DFT results

* Li4Ba2SrCaP4 (C2/m), +1.5% uniaxial strain along [100]: DFT-PBEsol volume 22.6 Å³ per atom
* Ru3Si3WZr2 (Amm2), (001) plane strained biaxially by +1.5%: DFT (r2SCAN) volume 15.4 Å³ per atom
* SnZnO2 (P4mm): rev-vdW-DF2 volume 17.1 Å³ per atom
* BiFeO4 (I41/a), at 6 GPa: DFT-PBEsol volume 11.8 Å³ per atom
* O8Pb3Sb2 (C2/m), (001) plane strained biaxially by -3%: r²SCAN+rVV10 volume 15.6 Å³ per atom
* As4GeS8 (F-43m): DFT (LDA) volume 21.4 Å³ per atom
* ZnGaAsS (R3m): hybrid DFT (HSE06) volume 21.6 Å³ per atom
* O3PbSn (R-3), at 10 GPa: hybrid DFT (HSE06) volume 14.5 Å³ per atom [experimental value: O3PbSn (Fd-3m) at ambient pressure: volume 15.39 Å³/atom (diffraction)]
* Pd3Ti2 (Cmcm): PET-OMat-S (machine-learned potential) volume 15.7 Å³ per atom [experimental value: volume 15.33 Å³/atom (diffraction)]
* NbPdSi (Imma): DFT-PBEsol volume 14.6 Å³ per atom
* Br6K2V (Fm-3m), spins antiparallel between neighbouring (111) planes: DFT-PBEsol volume 29.2 Å³ per atom
* AgTi3 (Pm-3m): EAM (force field) volume 18.0 Å³ per atom [experimental value: AgTi3 (P4/mmm): volume 17.31 Å³/atom (diffraction)]
* MoO3-II, under uniaxial strain of -3% in the [100] direction: r²SCAN+rVV10 volume 12.1 Å³ per atom [experimental value: unstrained MoO3 (Pnma): volume 12.69 Å³/atom (diffraction)]
* Al2CoCu4 (I4mm): DFT (r2SCAN) volume 12.6 Å³ per atom
* Ta2Nb2SiC2 (R3m), R3m order with 21% unlike pairs: DFT-PBEsol volume 13.8 Å³ per atom
* Pd4Tl3 (R-3): r²SCAN+SOC volume 18.7 Å³ per atom
* CoNi3Ge2 (P4mm), +2.4% biaxial strain in the (001) plane: r²SCAN-L volume 12.5 Å³ per atom
* Pd5Ag2Sb (I4/mmm): DFT (r2SCAN) volume 16.1 Å³ per atom
* ordered Mg0.5Zn0.5Sc2Se4 (F-43m), (001) plane strained biaxially by +0.5%: MACE-MPA-0 (machine-learned potential) volume 25.0 Å³ per atom
* SnGe4Se5 (Immm), -1% uniaxial strain along [001]: DFT-PBEsol volume 22.4 Å³ per atom
* CoPt3 (C2/m), spins parallel: SOGGA11 volume 14.4 Å³ per atom [experimental value: CoPt3 (Pm-3m): volume 14.06 Å³/atom (diffraction)]
* CuNiY (Pmma), (100) plane strained biaxially by +1%: DFT-PBEsol volume 17.3 Å³ per atom
* Bi2ClLaO4 (P4/mmm), (001) plane strained biaxially by -0.5%: DFT-PBEsol volume 17.3 Å³ per atom
* Br2Cl2CsY (R3m): DFT-PBEsol volume 33.1 Å³ per atom
* CdHg4S3Te2 (Imm2): WC volume 28.2 Å³ per atom
* Br2FLa (P63/mmc): HSE06+D3 volume 27.4 Å³ per atom
* AuRhS2 (P2/c): PET-OMat-S (machine-learned potential) volume 18.8 Å³ per atom
* FeNi4Pd4 (I4/mmm): DFT (r2SCAN) volume 12.8 Å³ per atom
* Y2PbSi (Amm2): MACE-MPA-0 (machine-learned potential) volume 25.8 Å³ per atom
* Al3BaMg (I-4m2): hybrid DFT (HSE06) volume 25.1 Å³ per atom
* spinel-type Li2MoO4: B3PW91 volume 10.9 Å³ per atom [experimental value: Li2MoO4 (R-3): volume 13.49 Å³/atom (150 K, diffraction)]
* Cu3GeTe2 (P63/mmc): rev-vdW-DF2 volume 20.0 Å³ per atom